Calculated properties

CHGNet 0.3.0 (machine-learned potential) run on Co1 La1 O3 (space group Imma), biaxially strained by -3% in the (010) plane finished: atomic volume = 11.5 Å³ per atom; vs experiment: unstrained Co1 La1 O3 (Pm-3m): volume = 11.15 Å³/atom (diffraction)
r2SCAN run on ZnS (space group P3m1), -2.4% biaxial strain in the (0001) plane finished: ΔE vs. the undeformed cell = 11.99 meV atom⁻¹, average in-plane normal stress (+ tensile, − compressive) = -4.120 GPa
PBEsol run on Nb6InGa (space group Pm-3), on the lattice of Nb6InSn finished: mean NN distance = 2.651 angstrom, avg. NN distance at the Ga site (12 neighbors) = 2.922 angstrom
BLYP run on Co1 Ir1 Ni2 Si4 (space group Pm) finished: average DOS within approximately ±0.2 eV of the Fermi level = 0.361 states/eV per atom
rev-vdW-DF2 run on Ge3N4 (space group I-43d) finished: atomic volume = 11.7 Å³ per atom
PBEsol run on Fe1 Ni2 O4 (space group Fd-3m), ε_biax = +1.5% in the (001) plane, all other strains zero (remark: doubtful) finished: computed E_g = 0.00 eV
r2SCAN+D3(BJ) run on Mg2SSe (space group P3m1), at 1 GPa finished: computed E_g = 3.69 eV
GFN1-xTB (tight binding) run on WMoS4 (space group P-6m2), +2% uniaxial strain along [11-20] (remark: doubtful: it relaxed to a cell whose proportions differ from the given one's by over 8%) finished: minimum optical phonon frequency ω_min at the Γ point (imaginary modes negative) = 21.98 1/cm
PBEsol run on In1 N4 Sc3 (space group C2/m) finished: avg. NN distance at the In site (6 neighbors) = 2.315 angstrom
MACE-MPA-0+D3(BJ) (machine-learned potential) run on Cs2 I3 Rb1 (space group I4/mmm), uniaxial ε_[001] = +3%, ε_⊥ = 0 finished: minimum optical phonon frequency ω_min at the Γ point (imaginary modes negative) = 17.47 1/cm
r2SCAN run on Cd1 Hg4 Se1 Te4 (space group I-4) finished: atomic volume = 34.3 Å³ per atom
r2SCAN run on β-Co finished: average DOS within approximately ±0.2 eV of the Fermi level = 0.643 states/eV per atom, average Fermi velocity = 5.488 10⁵ m/s, spin polarisation near the Fermi level = -59.77 %, Hill-averaged shear modulus G_H = 106.8 GPa, aggregate Young's modulus Y (VRH) = 273.4 GPa, single-crystal elastic constant C11 = 281.6 GPa; vs experiment: Young's modulus = 199.7 GPa (β (fcc), 298 K), C11 = 225 GPa (298 K); Co (hcp (A3), P63/mmc): shear modulus = 79.92 GPa
PBE run on Ba2 O6 Pb1 Sn1 (space group P4/mmm) (remark: doubtful: it includes the strain energy of another functional's geometry) finished: E_form = -1.85 eV per atom
PBEsol run on Mg1 O4 Si1 Zn1 (space group I2_12_12_1) finished: atomic volume = 11.3 Å³ per atom
LDA run on Ge3Sn (space group P3m1) finished: atomic volume = 24.9 Å³ per atom
PBEsol run on Co1 Ge1 Pt1 Si1 (space group P2_1) (remark: doubtful: it includes the strain energy of another functional's geometry) finished: E_form = -0.34 eV per atom
PBE run on orthorhombic LaScO3 finished: E_form = -3.50 eV per atom
PBEsol run on Bi1 Ni1 O3 (space group R3c), biaxially strained by +1% in the (0001) plane finished: lattice strain perpendicular to the (0001) planes = -1.122 %
PET-MAD-S 1.6 (machine-learned potential) run on Au4 In1 Sn1 (space group R3), under 8 GPa finished: atomic volume = 18.7 Å³ per atom
SevenNet-0 (machine-learned potential) run on antiperovskite Cr3GaN (space group Pm-3m), -3.6% biaxial strain in the (001) plane finished: minimum optical phonon frequency ω_min at the Γ point (imaginary modes negative) = -26.59 1/cm
PBEsol run on O1 Pb1, nanosheet finished: ionization energy = 4.87 eV
PBE run on Co1 Fe1 K2 Se4 (space group C2), biaxially strained by -1.2% in the (001) plane finished: magnetization M = 0.13 μ_B/atom
PBE run on cubic PbHfO3 finished: Hill-averaged shear modulus G_H = 89.66 GPa, aggregate Young's modulus Y (VRH) = 227.7 GPa, single-crystal elastic constant C11 = 310.6 GPa, single-crystal elastic constant C12 = 92.02 GPa, single-crystal elastic constant C44 = 78.53 GPa
PBEsol run on Na2Mg2CS (space group P4mm) finished: atomic volume = 18.0 Å³ per atom